First-principles data

formula; space group; system; experiment; functional; remark; result
MnP-type WP; -; -; -; RPA@r2SCAN; -; ΔHf -0.4 eV per atom
pyrite-type SiN2; -; biaxial ε∥ = -1.2%, (001) plane; -; optB86b-vdW; -; average electron effective mass 0.69 m0
HfPdAg; I4mm; -; -; WC; -; "mean density of states in a window of roughly ±0.2 eV centred on EF 0.374 states/eV per atom; Fermi velocity averaged over the Fermi surface 5.283 10⁵ m/s"
N2O; Pnma; under an applied pressure of 2 GPa; -; r2SCAN+D3(BJ); -; volume per atom 13 Å3/atom
Sb6SeS5; P1; under an applied pressure of 2 GPa; -; r2SCAN+rVV10; -; mean density of states in a window of roughly ±0.4 eV centred on EF 0.137 states/eV per atom
Zr3NbMg2C2; P-3m1; P3m1 atomic arrangement with 0% mixed pairs; -; DFT (PBEsol); -; ΔHf -0.4 eV per atom
MnAl; Pm-3m; -; -; hybrid DFT (HSE06); -; magnetic moment per atom 1.8 Bohr magnetons per atom
LaPO4; I41/a; -; LaPO4 (P21/c): volume 12.66 Å³/atom (diffraction); MACE-MPA-0 (machine-learned potential); -; volume per atom 13 Å3/atom
MgAl2GeO6; P-3m1; biaxial ε∥ = -2.4%, (0001) plane; -; rev-vdW-DF2; -; volume per atom 10 Å3/atom
PbNi2Cl6; P-31m; -; -; DFT (r2SCAN); doubtful; average electron effective mass 2.11 m0
Hf2SiGeO8; Cmmm; -; -; DD-RSH-CAM; -; theoretical VBM–CBM gap 4.6 eV
double perovskite Ca3WO6; -; -; a = 5.54, b = 5.79 Å (powder XRD, on the paper's own axes); DFT (r2SCAN); -; "a-axis length 5.545 angstrom; b-axis lattice constant 5.834 angstrom; c 9.719 angstrom; calculated density 5.127 g cm⁻³; ⟨dNN⟩ 2.045 angstrom; interaxial angle β in the conventional cell 124.5 °"
W2Mo2S5Te3; P3m1; -; -; HSE06+D3(BJ); -; theoretical VBM–CBM gap 0.4 eV
Na5InF8; R-3m; started as R-3m; -; HSE06+BSE; -; "binding energy of the lowest zero-momentum exciton 1.811 eV; photon energy of the first optically allowed exciton resonance 5.030 eV; threshold energy for strong absorption (10 per micrometer) 4.879 eV; reflectivity at 589 nm 3.018 %; real part of the complex refractive index at 589 nm 1.421"
Rh3NiAl6; Amm2; at 12 GPa; -; DFT (r2SCAN); -; volume per atom 13 Å3/atom
MnRu4Ge3; I4/mmm; -; -; hybrid DFT (HSE06); -; theoretical VBM–CBM gap 0.0 eV